Simulation summary

formula & space group & system & theory & result & experiment \\
\hline
ruthenium cobalt silicide (RuCoSi2) & P4/mmm & - & GGA-PBEsol & softest optical mode frequency at q = 0 (negative if unstable) 131.6 cm⁻¹ & - \\
vacancy-ordered double perovskite cesium chlorostannate & Fm-3m & at 3 GPa & PET-OMAD-S (machine-learned potential) & atomic volume 26.2 Å³ per atom & Cs2SnCl6 (Fm-3m) at ambient pressure: volume = 30.97 Å³/atom (diffraction) \\
indium gallium phosphide (InGaP2) & P3m1 & - & GGA-PBEsol & bulk modulus K 73 GPa & - \\
rock-salt hafnium(IV) carbide & - & at 4 GPa & PBE+SOC & density of electronic states g(E) within roughly 0.2 eV on either side of the Fermi level 0.132 states/eV per atom & - \\